Computed values

Formula & Space group & Case & Theory & Remark & Result & experiment \\
\hline
TaNb3O8 & Cmmm & (010) surface, 7.0 Å film & DFT-PBE & - & specific surface energy 0.9 J m⁻² & - \\
(010) M-yttrium niobate surface & - & 10.9 Å thick film & HSE06@PBE & - & calculated minimum direct band gap 5.489 eV & YNbO4 (C2/c): optical gap = 4.4 eV (at an unstated temperature, from Tauc plots of transmittance, on a single crystal) \\
Sb₄S₃Te₃ & - & Bi-on-Te substitution (site 1 of 3) in a sheet, 1/6 substitution & DFT-PBEsol & - & energy of substitution 1.3 eV & - \\
cubic rhenium ditelluride (ReTe₂) & No. 205 & (110)-oriented surface, 9.2 Å thick film & DFT-PBE & - & electron work function 4.5 eV & - \\
hexagonal W₂MoNbS₈ & No. 187 & Fe-on-W substitution, 1/6 substitution & PBE+D3(BJ) & - & energy of substitution 2.7 eV & - \\
monoclinic AlGaO₃ & No. 6 & - & MACE-MPA-0+D3(BJ) (machine-learned potential) & - & atomic volume 10 Å³ per atom & - \\
HfZrSe₂S₂ & - & 2D form & DFT-HSE06 & - & VBM depth below vacuum 6.2 eV & - \\
rhombohedral In₃Ga₂P₃As₂ & No. 160 & - & MACE-MPA-0 (machine-learned potential) & - & Voigt–Reuss–Hill shear modulus 27.59 GPa; E_VRH 72.01 GPa; single-crystal elastic constant C11 104.7 GPa; single-crystal elastic constant C12 41.68 GPa; single-crystal elastic constant C13 36.06 GPa; single-crystal elastic constant C33 117.5 GPa & - \\
(010) monoclinic Ta₂WMoN₄ surface & No. 8 & 7.6 Å thick film & DFT-PBEsol & - & electron work function 4.0 eV & - \\
Mg3AsP & Cmme & - & DFT-PBEsol & - & mean As–neighbor distance (6 nearest neighbors) 2.664 Å & - \\
trigonal In₄GaAlN₆ & No. 156 & neutral vacant N site (site 6 of 6), 36-atom host supercell, chemical potentials taken from the elemental phases & DFT-PBEsol & - & ΔE_f 1.4 eV & - \\
(010) monoclinic InGa₂N₃ surface & No. 8 & 5.0 Å thick film & HSE06@PBE & - & VBM depth below vacuum 5.9 eV & - \\
FeNiB2 & P21/m & (010) surface, 7.5 Å film & DFT-PBEsol & doubtful & specific surface energy 3.3 J m⁻² & - \\
rhombohedral Y₃InN₄ & No. 166 & Sn-on-Y substitution (site 1 of 2), 1/12 substitution & MACE-MPA-0+D3(BJ) (machine-learned potential) & - & energy of substitution 4.6 eV & - \\
orthorhombic germanium diselenide (GeSe₂) & No. 43 & (010)-oriented surface, 15.5 Å thick film & PBE+D3 & - & calculated minimum direct band gap 1.403 eV & bulk GeSe2 (P21/c): band gap = 2.5 eV (crystalline) \\
α-PbO2-type germania & - & - & DFT-r2SCAN & - & atomic volume 9 Å³ per atom & GeO2 (P42/mnm): volume = 9.23 Å³/atom (diffraction) \\